[DFT-PBEsol] zinc-blende scandium mononitride: volume = 14 Å³ per atom; vs experiment: ScN (Fm-3m): volume 11.39 Å³/atom (diffraction)
[Stillinger-Weber (force field)] CdZn4S2Se3 (space group Imm2): volume = 23 Å³ per atom
[HISS] SrCo2O3 (space group Cmmm, orthorhombic): volume = 13 Å³ per atom
[r²SCAN+D4] Sr4BiBr5 (space group C2/m, monoclinic): volume = 38 Å³ per atom
[MACE-MPA-0 (machine-learned potential)] Pd3Au4 (space group Immm, orthorhombic): volume = 17 Å³ per atom
[DFT-r2SCAN] Cu2SiSe3 (space group Cc): volume = 21 Å³ per atom
[PET-OMat-S (machine-learned potential)] AgCdGaTeSe2 (space group Cc, monoclinic): volume = 29 Å³ per atom
[DFT-PBEsol] Sc4TiIn5 (space group P4/mmm, tetragonal): volume = 21 Å³ per atom
[DFT-PBEsol] CdHg3S2Se2 (space group Amm2, orthorhombic): volume = 27 Å³ per atom
[rVV10] VTeSe4 (space group C2/m): volume = 25 Å³ per atom
[DFT-r2SCAN] Sr2Ca3Pd2 (space group P-1, triclinic): volume = 33 Å³ per atom
[r²SCAN+D3(BJ)-ATM] BaPtZn3 (space group Cmc2_1, orthorhombic): volume = 21 Å³ per atom